Calculated properties

At the DFT-LDA level, As2Sb2S3 [R-3m] (remark: without LO-TO splitting) shows a top zone-centre optical mode of 275 cm⁻¹.
According to MACE-MPA-0 (machine-learned potential), rhombohedral KSnP [R3m] (remark: without LO-TO splitting) has a top zone-centre optical mode of 274 cm⁻¹.
At the SevenNet-0 (machine-learned potential) level, tetragonal AgCuAsO4 [I-4] (+1.5% shear strain between [100] and [001]) (remark: without LO-TO splitting) shows a top zone-centre optical mode of 691 cm⁻¹.
At the DFT-LDA level, CuPtSb [F-43m] (remark: without LO-TO splitting) shows a top zone-centre optical mode of 183 cm⁻¹.
According to GGA-PBEsol, chalcopyrite zinc tin phosphide [I-42d] (+0.8% biaxial strain in the (100) plane) (remark: without LO-TO splitting) has a top zone-centre optical mode of 346 cm⁻¹.
According to GGA-PBEsol, monoclinic Ca2Os2Ge2C [C2/m] (on the lattice of Ca2Fe2Ge2C) (remark: without LO-TO splitting) has a top zone-centre optical mode of 1026 cm⁻¹.
According to r2SCAN meta-GGA, B1 zirconium mononitride (-1.6% biaxial strain in the (111) plane) (remark: without LO-TO splitting) has a top zone-centre optical mode of 506 cm⁻¹.
According to GGA-PBEsol, NaCuS [P63/mmc] (remark: without LO-TO splitting) has a top zone-centre optical mode of 284 cm⁻¹.
According to BEEF-vdW, triclinic SAt [P-1] (remark: doubtful: it relaxed to a cell whose proportions differ from the given one's by over 8%; without LO-TO splitting) has a top zone-centre optical mode of 442 cm⁻¹.
At the GGA-PBEsol level, chalcopyrite copper indium diselenide (at 2 GPa) (remark: without LO-TO splitting) shows a top zone-centre optical mode of 223 cm⁻¹. Experimentally, CuInSe2 (I-42d) at ambient pressure has a highest zone-centre phonon of 212 cm⁻¹ (unpolarised far-infrared reflectivity).
According to r²SCAN+D3(BJ), rhombohedral GaSF [R3m] (at 2 GPa) (remark: without LO-TO splitting) has a top zone-centre optical mode of 648 cm⁻¹.
According to SevenNet-0 (machine-learned potential), orthorhombic Ag3CuNi2Sn2 [Amm2] (remark: without LO-TO splitting) has a top zone-centre optical mode of 205 cm⁻¹.